Benchmark for double perovskite NaCa2IO6

Highest zone-center phonon (calculated without LO-TO splitting). Calculations give 717 cm⁻¹ with r2SCAN. Measurements give 721 cm⁻¹ (powder, Raman spectroscopy) and 717 cm⁻¹ (powder, Raman).